First-principles data

* SbTaO4 (Cmmm, No. 65): DFT-PBE CBM effective mass 0.41 m₀
* AuSbPI (P3m1, No. 156): PBEsol+D3(BJ) density of states within about 0.2 eV of the Fermi energy 0.518 states/eV per atom
* ordered In0.25Ga0.25Al0.5N (P3m1, No. 156): PET-OMAD-S (machine-learned potential) lowest ω_opt(Γ) (< 0 if imaginary) 82.60 cm-1
* ordered Ba0.5Ca0.5RuO3 (Amm2, No. 38): DFT-PBE net spin moment 0.37 μB/atom
* SrGeTi2O6 (P4mm, No. 99): DFT-PBEsol (remark: doubtful) CBM effective mass 0.98 m₀
* Ti5SiN8 (F-43m, No. 216): SevenNet-0+D3(BJ) (machine-learned potential) isotropic aggregate VP 9.077 km s⁻¹, vt (polycrystal) 4.489 km s⁻¹, Debye temperature ΘD from the average sound velocity 690.0 K
* Co2AuNiAs2 (P-62m, No. 189): PET-OMat-S (machine-learned potential) lowest ω_opt(Γ) (< 0 if imaginary) -82.29 cm-1
* TiNi2Sb (P63/mmc): DFT-PBEsol mean atomic volume 14.3 Å3/atom
* Li2VNbO6 (R3): revPBE theoretical E_gap 2.58 eV
* wurtzite cadmium monosulfide: DFT-PBE theoretical minimum direct band gap 1.101 eV [measured: band gap 2.4 eV (bulk)]
* In4TeSeS2, sheet, -1% uniaxial strain in its plane, at right angles to a shortest lattice vector: DFT (r2SCAN) hole eff. mass (directional harmonic avg.) 0.291 m₀, strain energy 0.577 meV/atom, in-plane uniaxial stress (+ tensile, − compressive) -0.507 N/m
* LaPt5 (P6/mmm), +1.5% biaxial strain in the (0001) plane: DFT-PBE mean atomic volume 19.5 Å3/atom [measured: unstrained LaPt5 (P6/mmm): volume 18.42 Å³/atom (diffraction)]
* α-diplatinum silicide, uniaxial strain ε = +2.4% along [100]: DFT-PBE density of states within about 0.2 eV of the Fermi energy 0.266 states/eV per atom, ⟨vF⟩ 9.887 10⁵ m/s
* ordered InAs0.5Sb0.5 (P3m1, No. 156), +2% isotropic strain within the (0001) plane: SevenNet-l3i5 (machine-learned potential) (remark: without LO-TO splitting) top zone-centre optical mode 195 cm-1
* cubic SrTiO3 (Pm-3m), +1.5% uniaxial strain along [111]: DFT-PBE mean atomic volume 12.3 Å3/atom [measured: unstrained SrTiO3 (Pm-3m): volume 11.85 Å³/atom (diffraction)]
* ordered WS1.75Se0.25 (P3m1, No. 156), uniaxial strain ε = -2% along [11-20]: rev-vdW-DF2 mean atomic volume 18.1 Å3/atom
* wurtzite GaSb (P63mc): MACE-MPA-0 (machine-learned potential) mean atomic volume 29.7 Å3/atom
* B2 PtAl: MEAM (force field) (remark: without LO-TO splitting) top zone-centre optical mode 353 cm-1
* PdTe (R-3m): SevenNet-0 (machine-learned potential) (remark: doubtful: it includes the strain energy of another functional's geometry) formation energy from the elements -0.33 eV per atom [measured: PdTe (P63/mmc): formation enthalpy -39 kJ/mol, or -0.2 eV/atom (298 K)]
* 51R-carborundum, +2% isotropic strain within the (0001) plane: DFT-PBEsol hole eff. mass (directional harmonic avg.) 0.519 m₀, strain energy 14.38 meV/atom, avg. in-plane stress (+ = tension) 11.00 GPa [measured: unstrained SiC (6H, P63mc): hole mass 1 m_e (single overall value)]
* MgCdHF3 (Cmcm, No. 63), (001) in-plane biaxial strain of +1.5%, no out-of-plane cell relaxation: DFT-PBEsol mean nearest-neighbour (NN) spacing 1.919 Å, shortest H–neighbor distance in the first coordination shell 1.796 Å, maximum distance from H to its first-shell neighbors 1.796 Å
* ordered Ba0.5Sr0.5TiO3 (Fm-3m, No. 225): DFT (LDA) (remark: doubtful: the cells may differ in a second way, such as a distortion that only some of them made, so their differences needn't come from the stated change) energy per atom referenced to the Pmm2 atomic arrangement 6.313 meV/atom
* ordered PbHf0.5Ti0.5O3 (Pmm2, No. 25), +2.4% isotropic strain within the (100) plane: DFT-PBE maximum distance from O to its first-shell neighbors 2.156 Å
* AlLuO3 (P3m1): hybrid DFT (HSE06) theoretical E_gap 4.79 eV
* MgNiO2 (R-3m, No. 166), -1.2% isotropic strain within the (0001) plane: DFT-PBEsol net spin moment 0.00 μB/atom
* CePtGa3 (I-4m2, No. 119): SevenNet-l3i5 (machine-learned potential) mean atomic volume 19.3 Å3/atom
* HfV5CN5 (P3m1), on the lattice of HfMo5CN5: DFT-PBE net spin moment 0.02 μB/atom
* B2NP (R3m, No. 160), (0001) in-plane biaxial strain of +2%, no out-of-plane cell relaxation: B3LYP theoretical minimum direct band gap 2.818 eV
* AuBiS2 (P-6m2, No. 187): DFT-PBEsol (remark: doubtful) mean atomic volume 27.5 Å3/atom
* ordered Mo0.5W0.5AlN2 (P3m1, No. 156), uniaxial strain ε = +1.5% along [0001]: SevenNet-0 (machine-learned potential) strain energy 2.311 meV/atom, uniaxial normal stress (compression negative) 4.338 GPa
* caesium silver bismuth chloride double perovskite: PBE0 theoretical E_gap 3.46 eV [measured: optical gap 2.5 eV (from a Tauc plot for an indirect gap, at an unstated temperature, by diffuse reflectance, on a single crystal)]
* spinel CdCr2S4 (Fd-3m): hybrid DFT (HSE06) maximum atom-resolved spin moment 3.077 μB [measured: ordered moment 3 μB (normal cubic spinel, single crystal, for Cr, 2 K, SQUID magnetometry)]